First-principles data

| compound | symmetry | case | functional | remark | result | expt. |
|---|---|---|---|---|---|---|
| Ru3RhPt2 | P3m1 | neutral Pt-on-Ru antisite (next to 3 Rh and 9 Ru), 54-atom cell, from the pure elements | r2SCAN | - | ΔE$_{f}$ 0.1 eV | - |
| Au3Ag | I4/mmm | (100) surface, 6.1 Å film | HSE06 | - | calculated energy gap 0.0 eV | - |
| hexagonal CeInPd2 | P63/mmc | - | HSE12s | doubtful: the run may have ended in a false, metastable or unconverged electronic or spin state | DOS within ~0.2 eV of E$_{F}$ 1.213 states/eV per atom; spin polarization P close to the Fermi level 57.54 %; maximum spin magnetic moment on a single atom 0.631 μB | ordered moment 0.11 μB (for Ce, In NMR and NQR in the antiferromagnetic state) |
| hexagonal AgF (silver fluoride) | P6$_{3}$/mmc, no. 194 | (10$\bar{1}$0) surface plane, 7.9 Å film | r2SCAN | - | avg. NN distance r$_{NN}$ 2.362 Å; film thickness (nucleus to nucleus) 6.293 Å; minimum nearest-neighbour distance 2.324 Å | - |
| rhombohedral NaLa$_{2}$NbO$_{6}$ | R3, no. 146 | Pb replacing La (site 2 of 2), 1 in 6 | mBEEF | - | calculated largest spacing between adjacent energy levels near the Fermi level 2.786 eV; calculated highest occupied to lowest unoccupied eigenvalue gap 0.228 eV | - |
| tetragonal V$_{4}$Mo$_{5}$(110) slab | I4/mmm, no. 139 | 6.5 Å film | HSE06 | - | calculated energy gap 0.0 eV | - |
| rhombohedral Ba$_{2}$PdGe(11$\bar{2}$0) slab | R3m, no. 160 | 6.7 Å film | r2SCAN+SOC | doubtful: it includes the strain energy of another functional's geometry | E$_{surf}$ 0.6 J m-2 | - |
| trigonal InGa$_{5}$AsSb$_{5}$ | P3m1, no. 156 | neutral Sb-on-Ga antisite defect (site 5 of 5), 36-atom cell | TM | doubtful | total magnetic moment per cell 0.222 μB; maximum spin magnetic moment on a single atom 0.022 μB | - |
| tetragonal PdNi$_{2}$Al$_{3}$(110) slab | P4/mmm, no. 123 | 6.2 Å film | HSE06 | doubtful: it includes the strain energy of another functional's geometry | E$_{surf}$ 1.6 J m-2 | - |
| triclinic AgCu$_{3}$In$_{4}$Te$_{8}$ | P1, no. 1 | Ni replacing Cu (site 1 of 3), 1 in 6 | PBEsol | doubtful | total magnetic moment per cell 0.500 μB; maximum spin magnetic moment on a single atom 0.259 μB | - |
| monoclinic Fe$_{2}$Co$_{2}$Al$_{7}$(010) slab | C2/m, no. 12 | 11.1 Å film | EAM (force field) | - | E$_{surf}$ 1.4 J m-2 | - |
| Sr3PbZr4Se12 | Pm | - | SevenNet-l3i5 (machine-learned potential) | - | enthalpy of formation -1.4 eV atom⁻¹ | - |
| tetragonal Ag$_{4}$Zn$_{5}$Al(101) slab | P4/mmm, no. 123 | 11.0 Å film | BEEF-vdW | - | DOS within ~0.2 eV of E$_{F}$ 0.270 states/eV per atom | - |
| orthorhombic Ti$_{3}$Ru$_{4}$Al | Pmmm, no. 47 | Pt replacing Ru (next to 4 Al and 4 Ti), 1 in 16 | r2SCAN | - | substitutional energy -0.9 eV | - |
| half-Heusler ZrNiBi(110) slab | - | 11.0 Å film | HSE06 | - | calculated energy gap 0.0 eV | - |
| YMo4Cu3O12 | Im-3 | - | r2SCAN | - | density 6.641 g cm⁻³; avg. NN distance r$_{NN}$ 2.027 Å; lattice parameter a 7.535 Å; average distance from Mo to its 6 nearest neighbors 1.985 Å | - |
| monoclinic CaGe$_{4}$O$_{9}$ | C2, no. 5 | - | PBEsol | - | mean atomic volume 12 Å3/atom | - |
| Fe2Co2PtNi | P-3m1 | - | PET-OMat-S (machine-learned potential) | - | c$_{44}$ 49.79 GPa; Poisson's ratio from the Hill-averaged bulk and shear moduli 0.343; polycrystalline longitudinal elastic wave velocity v$_{l}$ 4.991 km s⁻¹; v$_{t}$ (polycrystal) 2.443 km s⁻¹; Debye temperature from elastic constants 355.2 K | - |
| hexagonal ZrAuIn | P$\bar{6}$2m, no. 189 | - | PET-OMat-S (machine-learned potential) | - | G$_{VRH}$ 44.14 GPa; aggregate Young's modulus Y (VRH) 116.9 GPa; c$_{11}$ 166.5 GPa; c$_{12}$ 67.71 GPa; c$_{13}$ 99.06 GPa; c$_{33}$ 134.5 GPa | - |
| monoclinic Hg$_{4}$BiS$_{2}$Cl$_{5}$ | P2$_{1}$, no. 4 | Zn replacing Hg (site 2 of 4), 1 in 8 | r2SCAN | - | lattice parameter a 8.138 Å; lattice constant b 10.56 Å; unit-cell parameter c 8.925 Å; average nearest-neighbor distance at the 2-coordinate dopant site 2.320 Å; atomic volume change ΔΩ/Ω$_{0}$ 0.304 % | - |
| tetragonal CaLa$_{2}$O$_{2}$ | I4/mmm, no. 139 | - | MACE-MPA-0 (machine-learned potential) | doubtful: it relaxed to a cell whose proportions differ from the given one's by over 8% | frequency of the lowest Γ-point optical mode (negative values denote imaginary frequencies) 78.65 cm^-1 | - |
| monoclinic Hf$_{2}$TiC$_{2}$(001) slab | C2/m, no. 12 | 5.9 Å film | r2SCAN+rVV10 | - | DOS within ~0.2 eV of E$_{F}$ 0.458 states/eV per atom | - |
| tetragonal La$_{2}$PdO$_{2}$(101) slab | I4/mmm, no. 139 | 11.3 Å film | r2SCAN | - | E$_{surf}$ 0.6 J m-2 | - |
| trigonal BaMgAu | P31m, no. 157 | neutral Mg interstitial, 27-atom cell, from the pure elements | HSE06 | doubtful: it includes the strain energy of another functional's geometry | ΔE$_{f}$ 1.4 eV | - |